Simulation summary

Crystal; Space group; System; Functional; Volume per atom [Å3/atom]; experiment
Ga₇P₃Sb₄; R3m; uniaxial strain ∥ [0001]: +2%; BLYP+D3(BJ); 26; -
L10 FePt; P4/mmm; +0.5% biaxial strain in the (001) plane; PET-OMat-S (machine-learned potential); 13; unstrained FePt (P4/mmm): volume 13.70 Å³/atom (diffraction)